Simulation summary

formula	symmetry	system	experimental value	functional	remark	result
Ga4AlP4As	I-4m2	-	-	PBEsol	-	cell volume per atom 20.7 Å³ per atom
Y2PdCuAl4	No. 38	-	-	PBEsol	-	lowest optical phonon frequency at Γ (imaginary shown as negative) 108.7 cm^-1; total EPC strength λ 0.217; average distance an electron travels between collisions at room temperature 10.83 nm
Ag2PbSeTe2	No. 36	on the lattice of Ag2SnSeTe2	-	r²SCAN	-	average nearest-neighbour interatomic distance 2.678 Å; average of the 4 shortest interatomic distances from the Pb site 2.800 Å
CsLiS	No. 166	-	-	DSH	-	calculated Eg^dir 2.867 eV
D022 NbAl3	I4/mmm	-	-	LAK	-	N(E) within ~0.2 eV of EF 0.143 states/eV per atom
half-Heusler HfPtPb	No. 216	-	-	rSCAN	-	cell volume per atom 22.2 Å³ per atom
Cd3ZnS3Te	P3m1	-	-	PBEsol	-	second-order elastic constant C44 13.07 GPa; Poisson's ratio from the Hill-averaged bulk and shear moduli 0.368; speed of sound (longitudinal, polycrystalline) 3.886 km s⁻¹; transverse wave speed cT in a polycrystalline solid 1.778 km s⁻¹; θD from the mean sound velocity 202.9 K
ScSnIO6	No. 149	+2.4% biaxial strain in the (0001) plane, other dimensions held	-	TASK	-	calculated Eg^dir 2.036 eV
Ni2Co3Pd	No. 187	-1.5% biaxial strain in the (11-20) plane, other dimensions held	-	PBEsol	-	net magnetization 1.13 μB/atom
HfV3Ru4	No. 123	-	-	HSEsol	-	net magnetization 0.37 μB/atom
ZrIn2Ga	No. 123	-	-	PET-OMAD-S (machine-learned potential)	-	B0 91 GPa
Na2NiPd2Se4	No. 69	-	-	HSE06	-	calculated bandgap energy 0.90 eV
ordered Ga0.4Al0.6N	No. 160	-1.2% biaxial strain in the (0001) plane	Ga0.4Al0.6N (alloy, wurtzite, P63mc): band gap 4.72 eV (film, 295 K, optical transmission)	PBEsol	-	calculated bandgap energy 2.89 eV
YInSe2	No. 166	-	-	M06-SX	-	calculated Eg^dir 2.223 eV
NaRbS	P42/mmc	-	-	GW (G₀W₀@HSE06)	-	calculated bandgap energy 3.43 eV
CsNaMg2As2	No. 99	-	-	OFR2	-	calculated Eg^dir 1.108 eV
Ba2ZnGe	Amm2	-	-	PBEsol	-	G_VRH 12.50 GPa; Young's modulus E in the Hill approximation 32.17 GPa; Poisson's ratio from the Hill-averaged bulk and shear moduli 0.287; speed of sound (longitudinal, polycrystalline) 2.814 km s⁻¹; transverse wave speed cT in a polycrystalline solid 1.538 km s⁻¹; θD from the mean sound velocity 160.1 K
ordered InP0.4As0.6	No. 8	at 1.5 GPa	-	r²SCAN	-	lowest optical phonon frequency at Γ (imaginary shown as negative) 49.93 cm^-1
Ti6PdCu	Pm-3	-	-	r²SCAN	-	N(E) within ~0.2 eV of EF 1.225 states/eV per atom; G_VRH 42.46 GPa; Young's modulus E in the Hill approximation 115.5 GPa; second-order elastic constant C11 215.8 GPa; second-order elastic constant C12 98.01 GPa; second-order elastic constant C44 34.03 GPa
InP	P42/mnm	-	-	LDA	-	E − EZB 75.75 meV atom⁻¹
GdScO2	R-3m	at 12 GPa	-	PBEsol	-	cell volume per atom 15.5 Å³ per atom
WMoO6	R3m	at 8 GPa	-	HSE06	doubtful: two programs disagree under PBEsol	calculated Eg^dir 3.286 eV
TaNbMo3	No. 160	-	-	rev-vdW-DF2	-	calculated bandgap energy 0.00 eV
Ba2LaTaO6	No. 148	+0.8% uniaxial strain along [1-100]	-	r²SCAN	-	cell volume per atom 16.2 Å³ per atom
ordered Hg0.5Zn0.5Se	No. 26	-	-	LDA	-	formation enthalpy -0.43 eV per atom
GaAl5PAs5	No. 156	-1.2% biaxial strain in the (0001) plane	-	SCAN	-	calculated Eg^dir 1.813 eV
Zr6AgIn	No. 200	-	-	HSE06	-	cell volume per atom 21.8 Å³ per atom
BaLaSc2O6	No. 225	-	-	HSE06	-	lowest optical phonon frequency at Γ (imaginary shown as negative) -213.5 cm^-1
Si6GeCSn4	No. 5	+2.4% biaxial strain in the (001) plane, other dimensions held	-	HISS	doubtful	calculated bandgap energy 0.36 eV
ZnIn2Se4	R3m	-	-	SevenNet-l3i5+D3(BJ) (machine-learned potential)	without LO-TO splitting	highest phonon wavenumber at q = 0 (without LO–TO splitting) 231 cm^-1
AgZn2Ga	No. 160	+2.25% shear strain between [1-100] and [11-20]	-	r²SCAN	-	lowest optical phonon frequency at Γ (imaginary shown as negative) 54.01 cm^-1
Na2Cu2HfTe4	No. 12	-	-	r2SCAN+D3(BJ)-ATM	-	cell volume per atom 25.1 Å³ per atom